| crystal | symmetry | system | functional | remark | result | experimental value |
|---|---|---|---|---|---|---|
| Ti2RuAl2 | R3m | - | SevenNet-0 (machine-learned potential) | without LO-TO splitting | top zone-centre optical mode 371 cm-1 | - |
| PdSn3 | Pmmn | - | OFR2 | - | theoretical electronic band gap 0.0 eV | - |
| Ag<sub>4</sub>NiIn<sub>3</sub> | P2/m, no. 10 | +3% biaxial strain in the (100) plane | DFT (r2SCAN) | - | largest Ag–ligand distance in the first coordination shell 3.931 Å | - |
| MgZr<sub>3</sub>N<sub>4</sub> | I4/mmm, no. 139 | - | MACE-MPA-0 (machine-learned potential) | without LO-TO splitting | top zone-centre optical mode 450 cm-1 | - |
| HfCrRuAl | F-43m, no. 216 | spins tetrahedral | DFT (r2SCAN) | - | largest single-site spin moment (m<sub>max</sub>) 2.841 μB; magnetic energy difference ΔE vs. the FM-start calculation 200.2 meV per Cr atom | - |
| NiTe2O6F2 | P-3 | - | N12 | - | largest single-site spin moment (m<sub>max</sub>) 1.444 μB | - |
| Fe<sub>3</sub>GaN | Cmcm, no. 63 | +1% biaxial strain in the (001) plane | PBEsol+DMFT | - | largest long-lived d-shell local moment in the paramagnetic state 1.736 μB; largest instantaneous d-shell moment m<sub>inst</sub> 2.307 μB; quasiparticle mass enhancement 1/Z 3.641 | - |
| Mo<sub>3</sub>RhPt<sub>2</sub> | P3m1, no. 156 | - | HISS | - | DOS within ~0.2 eV of E<sub>F</sub> 0.602 states/eV per atom | - |
| ScSe<sub>3</sub> | Cmcm, no. 63 | +1.2% uniaxial strain along [010] | SOGGA | - | DOS within ~0.2 eV of E<sub>F</sub> 0.193 states/eV per atom | - |
| LuPt<sub>2</sub>Al | Fm-3m, no. 225 | on the lattice of ScPt2Al | DFT (LDA) | - | DOS within ~0.2 eV of E<sub>F</sub> 0.408 states/eV per atom; average electron speed at the Fermi level 8.201 10⁵ m/s | - |
| AgBC4N4 | P-43m | -1.6% uniaxial strain along [001] | DFT (r2SCAN) | - | energy relative to the unstrained structure 0.064 meV per atom; axial stress under uniaxial loading (tensile positive) -0.047 GPa | - |
| In<sub>2</sub>Se<sub>3</sub> | R-3m, no. 166 | on the lattice of In2S3 | LDA+SOC | - | theoretical electronic band gap 0.0 eV | unstrained In2Se3 (α): band gap = 1.35 eV |
| YNi<sub>2</sub>Zn | Pmma, no. 51 | +3.6% shear strain between [100] and [001] | DFT (r2SCAN) | - | mean nearest-neighbour (NN) spacing 2.505 Å; minimum first-shell coordination distance d<sub>min</sub> of Ni 2.424 Å; largest Ni–ligand distance in the first coordination shell 2.953 Å | - |
| ZrNbC<sub>2</sub> | P4/mmm, no. 123 | - | MACE-MPA-0 (machine-learned potential) | - | average volume per atom 12 A^3/atom | - |
| Pd<sub>4</sub>Ge | P-1, no. 2 | - | hybrid DFT (HSE06) | - | DOS within ~0.2 eV of E<sub>F</sub> 0.357 states/eV per atom | - |
| BaMoS<sub>4</sub> | I4<sub>1</sub>/a, no. 88 | - | PET-MAD-S 1.6 (machine-learned potential) | - | elastic stiffness c11 47.56 GPa; elastic stiffness c12 26.08 GPa; elastic stiffness c13 23.81 GPa; elastic stiffness c33 46.47 GPa; elastic stiffness c44 11.14 GPa | - |
| CaGa2Sb | P4/mmm | - | DFT (r2SCAN) | - | E<sub>f</sub> -0.4 eV/atom | - |
| WS2 | P-6m2 | +0.75% biaxial strain in the (0001) plane | HSE06+D3 | - | theoretical direct gap E<sub>g</sub>,dir 2.244 eV; orientationally averaged effective hole mass (harmonic average) 0.670 m₀; energy relative to the unstrained structure 1.881 meV per atom; mean in-plane stress σ<sub>∥</sub> (positive = tensile) 2.287 GPa | WS2 (P63/mmc): smallest direct gap = 1.97 eV (roughly, as the A exciton's energy, at an unstated temperature, by spectroscopic ellipsometry, on exfoliated multilayer flakes); WS2 (single layer, P63/mmc): hole mass = 0.39 m_e (monolayer, film, 300 K, parabolic fit of ARPES bands) |
| BiHfCa2O6 | C2/m | - | SevenNet-0 (machine-learned potential) | without LO-TO splitting | top zone-centre optical mode 684 cm-1 | - |
| HgGa<sub>2</sub>Te<sub>2</sub>Se<sub>2</sub> | P1, no. 1 | - | PBEsol+D3 | - | orientationally averaged effective hole mass (harmonic average) 0.195 m₀ | - |
| Ag<sub>2</sub>Se<sub>3</sub> | R-3m, no. 166 | - | rVV10 | - | DOS within ~0.2 eV of E<sub>F</sub> 0.545 states/eV per atom | - |
| C6H8B2O4 | P-1 | +2.4% biaxial strain in the (010) plane | N12-SX | - | average electron effective mass 1.66 m₀ | - |
| InLiO<sub>2</sub> | P6<sub>3</sub>/mmc, no. 194 | - | DFT-PBEsol | without LO-TO splitting | top zone-centre optical mode 904 cm-1 | - |
| CaNbS3 | Pm-3m | on the lattice of SrNbS3 | DFT-PBEsol | - | DOS within ~0.2 eV of E<sub>F</sub> 0.285 states/eV per atom | - |
| C<sub>19</sub>H<sub>14</sub>F<sub>6</sub>N<sub>2</sub> | P-1, no. 2 | - | DFT (LDA) | doubtful: the cell isn't fully relaxed | average electron effective mass 9.14 m₀ | - |
| Hf4Si2CO | P-3m1 | - | hybrid DFT (HSE06) | - | average volume per atom 15 A^3/atom | - |
| CaMg<sub>2</sub>Au<sub>2</sub> | I4/mmm, no. 139 | - | vdW-DF-C09 | - | theoretical electronic band gap 0.0 eV | - |
| CaSiCl<sub>6</sub> | Fm-3m, no. 225 | - | hybrid DFT (HSE06) | - | average electron effective mass 0.45 m₀ | - |
| Zr<sub>6</sub>AlSi | P-6m2, no. 187 | - | DFT (r2SCAN) | - | reflectance R at λ = 589 nm 56.66 %; refractive index at a wavelength of 589 nm 3.518; Im(ñ) at 589 nm 3.472; refractive index at a wavelength of 193 nm 1.592; Im(ñ) at 193 nm 2.440 | - |
| Ag<sub>3</sub>LaZr<sub>2</sub> | P4/mmm, no. 123 | - | DFT-PBEsol | without LO-TO splitting | top zone-centre optical mode 159 cm-1 | - |
| C<sub>12</sub>H<sub>36</sub>Br<sub>2</sub>P<sub>4</sub>Tc | I-42m, no. 121 | at 3 GPa | rVV10 | - | lattice parameter a 9.005 Å; c-axis lattice parameter 11.34 Å; density 2.030 g cm⁻³; mean nearest-neighbour (NN) spacing 1.226 Å; minimum first-shell coordination distance d<sub>min</sub> of H 1.090 Å; largest H–ligand distance in the first coordination shell 1.099 Å | C12H36Br2P4Tc (I-42m) at ambient pressure: a = 9.477, c = 12.123 Å (150 K, X-ray diffraction) |
| SrCoCuZn | R3m, no. 160 | on the lattice of SrPdCuZn | hybrid DFT (HSE06) | - | total magnetic moment per atom 0.5 μB/atom | - |